[DFT-PBE] ScCu2 (space group I4/mmm), at 2.5 GPa: N(E) within ~0.2 eV of EF = 0.390 states/eV per atom, mean Fermi speed = 4.997 10⁵ m/s
[GLLB-SC] ordered MoS0.25Se1.75 (space group P3m1): electron effective mass = 0.61 m0
[DFT (r2SCAN)] PtGa4 (space group Fmmm): N(E) within ~0.4 eV of EF = 0.362 states/eV per atom
[vdW-DF-C09] Zr3C2 (space group P63/mmc), on the lattice of Ti3C2: N(E) within ~0.2 eV of EF = 0.142 states/eV per atom
[AM05] Pt4GeV (space group P-6m2), +2.4% biaxial strain in the (0001) plane, other dimensions held: N(E) within ~0.2 eV of EF = 0.942 states/eV per atom, degree of spin polarisation around EF = 28.69 %, largest single-site spin moment (m_max) = 1.006 μB, energy relative to the unstrained structure = 27.42 meV atom⁻¹, mean in-plane stress σ∥ (positive = tensile) = 11.76 GPa
[DFT-PBE] Zn2As2O7 (space group C2/m): volume = 13 A^3/atom; vs lab value: Zn2As2O7 (C2/c): volume 12.13 Å³/atom (240 K, diffraction)
[DFT (r2SCAN)] KCdSb (space group P4/nmm), +3% biaxial strain in the (001) plane: mean in-plane stress σ∥ (positive = tensile) = 1.189 GPa
[rSCAN] La2CoAlO6 (space group P4/mmm), +2% biaxial strain in the (100) plane, other dimensions held: total magnetic moment per atom = 0.2 μB/atom
[DFT-PBEsol] Fe4Co5Ni (space group P4/mmm), +3% uniaxial strain along [100], other dimensions held: N(E) within ~0.2 eV of EF = 0.899 states/eV per atom, degree of spin polarisation around EF = -65.53 %, largest single-site spin moment (m_max) = 2.726 μB, energy relative to the unstrained structure = 7.262 meV atom⁻¹, σ (uniaxial, tension positive) = 7.206 GPa
[PBE+D3(BJ)] In5GaTe2Se4 (space group P3m1), +2.4% biaxial strain in the (0001) plane: out-of-plane strain ε⊥ for the (0001) orientation = -1.957 %
[DFT-PBE] fcc gold: N(E) within ~0.2 eV of EF = 0.282 states/eV per atom, mean Fermi speed = 13.45 10⁵ m/s
[DFT-PBEsol] Ba2F3Cl (space group R3m), on the lattice of Sr2F3Cl: lowest optical phonon frequency at Γ (imaginary shown as negative) = 48.85 1/cm, direction-averaged optical dielectric constant = 2.787, orientationally averaged refractive index in the long-wavelength limit = 1.669, optical birefringence (extraordinary minus ordinary) = 0.009